DFT results

Within PBE, antifluorite Rb$_{2}$Se (No. 225) (+0.8% biaxial strain parallel to (110)) is found to have a volume of 45 A^3/atom. In the lab, unstrained Rb2Se (Fm-3m) shows a volume of 42.97 Å³/atom (diffraction).